DFT results

Formula & Space group & Case & experiment & Theory & Remark & Result \\
\hline
CuRhAgSi & F-43m, no. 216 & - & - & r2SCAN+SOC & - & E$_{f}$ -0.08 eV atom⁻¹ \\
ZnK4Sb2 & #166 & - & - & r2SCAN meta-GGA & - & E$_{f}$ -0.57 eV atom⁻¹ \\
AlGa$_{4}$BP$_{6}$ & P3m1, no. 156 & - & - & GFN1-xTB (tight binding) & - & K$_{0}$ 78 GPa \\
Zn$_{3}$HgMgTe$_{5}$ & R3m, no. 160 & - & - & MACE-MPA-0 (machine-learned potential) & - & volume 32.2 Å³/atom \\
Ti4Ru4C3N & I4mm & - & - & MACE-MPA-0 (machine-learned potential) & - & K$_{0}$ 253 GPa \\
La$_{3}$Sr$_{3}$P$_{3}$TeSe$_{2}$ & Cm, no. 8 & - & - & HSE06 hybrid DFT & - & computed E$_{g}$ 1.59 eV \\
MgGaAlSeS2Te & P1 & -0.8% biaxial strain in the (001) plane & - & r2SCAN meta-GGA & - & cell length a 5.629 angstrom; unit-cell parameter b 5.882 angstrom; cell parameter along the c axis 6.604 angstrom; ρ 3.656 g cm⁻³; mean nearest-neighbour (NN) spacing 2.367 angstrom; shortest center-to-vertex distance in the S coordination polyhedron 2.268 angstrom \\
Au$_{2}$YBa & P4/mmm, no. 123 & - & - & DFT (PBEsol) & - & product of resistivity and electron mean free path in the ab plane 12.38 10⁻¹⁶ Ω m²; c-axis resistivity–mean free path product 12.49 10⁻¹⁶ Ω m²; Poisson's ratio from the Hill-averaged bulk and shear moduli 0.323; longitudinal acoustic velocity (polycrystalline average) 3.019 km/s; polycrystalline transverse sound velocity 1.545 km/s; θ$_{D}$ from elastic constants 174.1 K \\
NSe$_{2}$ & Im-3, no. 204 & - & - & r2SCAN+D3(BJ) & - & computed E$_{g}$ 0.29 eV \\
CuCo$_{3}$Ta$_{2}$ & R-3m, no. 166 & under +6.75% shear between [0001] and [1-100] & - & DFT (PBEsol) & without LO-TO splitting & ω$_{max}$(Γ) 415 cm⁻¹ \\
HgTaPd & P4/nmm & - & - & rMS-RPBEl & - & DOS within ~0.2 eV of E$_{F}$ 0.426 states/eV per atom \\
RuO2 & P42/mnm & - & volume = 10.46 Å³/atom (diffraction) & r2SCAN+SOC & - & volume 10.4 Å³/atom \\
Al$_{5}$In$_{2}$Sb$_{4}$As$_{3}$ & R3m, no. 160 & - & - & GW (G0W0 from PBEsol) & - & computed E$_{g}$ 1.06 eV \\
ZrSn$_{2}$F$_{8}$ & C2/m, no. 12 & - & - & HSE06 hybrid DFT & - & computed E$_{g}$ 4.96 eV \\
KAgCu2Br4 & I222 & - & - & vdW-DF3-opt2 & - & volume 27.1 Å³/atom \\
C54 titanium digermanide & Fddd, no. 70 & - & volume = 15.97 Å³/atom (diffraction) & SCAN & - & volume 15.6 Å³/atom \\
Ca$_{2}$BaS$_{3}$ & Immm, no. 71 & - & - & N12 & without LO-TO splitting & ω$_{max}$(Γ) 251 cm⁻¹ \\
TiZr$_{3}$P$_{2}$S$_{4}$ & Pm, no. 6 & - & - & vdW-DF2 & - & DOS within ~0.2 eV of E$_{F}$ 0.543 states/eV per atom \\
CaSrI$_{4}$ & Cmmm, no. 65 & - & - & ωB97X & - & computed E$_{g}$ 8.94 eV \\
Ag2HfZn3 & P4/mmm & - & - & MS1 & - & E$_{f}$ -0.13 eV atom⁻¹ \\
HgK$_{2}$SiSe$_{4}$ & I-42m, no. 121 & - & - & vdW-DF2 & - & volume 30.2 Å³/atom \\
LiSrBa & I4mm, no. 107 & - & - & DFT (PBEsol) & - & DOS within ~0.2 eV of E$_{F}$ 1.258 states/eV per atom; modulus of rigidity (Hill average) 7.24 GPa; E$_{VRH}$ 17.78 GPa; elastic stiffness coefficient c$_{11}$ 17.42 GPa; elastic stiffness coefficient c$_{12}$ 6.67 GPa; elastic stiffness coefficient c$_{13}$ 7.59 GPa \\
ThCs$_{2}$IBr$_{5}$ & Cm, no. 8 & - & - & PET-OMat-S (machine-learned potential) & - & E$_{f}$ -1.93 eV atom⁻¹ \\
Ga$_{3}$AlS$_{2}$Te$_{4}$ & P1, no. 1 & - & - & DFT (PBEsol) & - & m$_{h}$* (harmonic average over directions) 0.390 m_e; modulus of rigidity (Hill average) 17.53 GPa; E$_{VRH}$ 42.92 GPa; maximum phonon frequency at Γ (simulation cell) 456.0 cm⁻¹; mixing energy relative to Ga$_{2}$STe$_{2}$ and Al$_{2}$STe$_{2}$ in the Imm2 structure 1.631 meV/atom; Poisson's ratio from the Hill-averaged bulk and shear moduli 0.224 \\